First-principles data

alpha-Ti
functional: BEEF-vdW
bulk modulus: 114 GPa
lab value: bulk modulus 110 GPa (commercial purity)

CoNb2O6 (Pbcn, No. 60)
functional: HSE06
spin moment of Co: 2.63 μB

AuGa2 (Fm-3m)
functional: vdW-DF2
isotropic shear modulus: 8.24 GPa
isotropic Young's modulus: 22.6 GPa
isotropic Poisson's ratio: 0.374
elastic constant C11: 38.9 GPa
elastic constant C12: 25.5 GPa
elastic constant C13: 25.5 GPa

CaTiSiO5 (C2/c)
functional: PBE, Reuss's bound, as under hydrostatic pressure
bulk modulus: 116 GPa
lab value: bulk modulus 131.4 GPa (titanite structure, A2/a, isothermal, high-pressure phase, fit to data above 3.6 GPa, K' fixed at 4, high-pressure X-ray diffraction)

cubic BaSnO3 (Pm-3m)
functional: HSEsol
computed band gap: 2.85 eV
lab value: band gap 3.1 eV (perovskite)

orthorhombic LaInO3 (Pnma, No. 62)
functional: PBEsol
lattice constant a: 5.942 Å
lattice constant b: 8.217 Å
lattice constant c: 5.701 Å
lab value: a = 5.938, b = 8.214, c = 5.723 Å (295 K, X-ray diffraction, on the paper's own axes)

CsGdZnTe3 (Cmcm)
functional: vdW-DF-cx
volume: 35.3 Å³/atom
lab value: volume 35.98 Å³/atom (153 K, diffraction)

chalcopyrite ZnGeP2 (I-42d, No. 122)
functional: vdW-DF-cx
bulk modulus: 81 GPa
lab value: bulk modulus 79 GPa (energy-dispersive x-ray diffraction in a diamond anvil cell)

CsCl-type NH4Cl (P-43m, No. 215)
functional: SCAN
computed least direct gap: 5.76 eV

BaMn2P2 (I4/mmm)
functional: LDA
lattice constant a: 3.737 Å
lattice constant c: 12.357 Å
lab value: a = 4.038, c = 13.065 Å (ThCr2Si2-type tetragonal, 300 K, powder XRD)

Na2In2GeS6 (Cc, No. 9)
functional: r²SCAN+D3
energy of formation: -0.93 eV/atom

alpha-Cr2O3
functional: PBE0
remark: without LO-TO splitting
top optical phonon: 702 cm-1

K2Te (Fm-3m), on the r2SCAN+rVV10 structure
functional: r²SCAN0
computed band gap: 3.84 eV

normal spinel MgAl2O4
functional: HSE06+D3
volume: 9.2 Å³/atom
lab value: volume 9.42 Å³/atom (diffraction)

Ag2GeS3 (Cmc21)
functional: LAK
volume: 23.9 Å³/atom
lab value: volume 22.06 Å³/atom (diffraction)

CaC2-type BaC2
functional: r2SCAN
volume: 23.6 Å³/atom